DFT results

pyrite-type MgO$_{2}$, Ba$_{\mathrm{Mg}}$ center, 1/16 substitution by RS-DDH → theoretical widest gap near the Fermi level 7.580 eV, theoretical gap between filled and empty levels 7.580 eV; vs experiment: MgO2 (Pa-3): optical gap 4.41 eV (nanostructure, UV-Vis absorption)
SrO$_{2}$ in #71, (100) face, d$_{slab}$ = 10.5 Å by r2SCAN+rVV10 → surface energy 1.03 J/m2
cubic Laves phase NbCo$_{2}$, Hf$_{\mathrm{Nb}}$ center, 1/8 substitution by DFT-r2SCAN (remark: doubtful: the cells may be in different spin or electronic states, so their differences needn't come from the stated change) → density of states within about 0.4 eV of the Fermi level 1.034 states/eV per atom, net spin moment of the cell 24.87 μB
Sr$_{3}$Nb$_{2}$O$_{7}$ in #139, neutral v$_{\mathrm{Nb}}$ center, 24-atom host supercell by DFT-PBEsol → density of states within about 0.4 eV of the Fermi level 0.406 states/eV per atom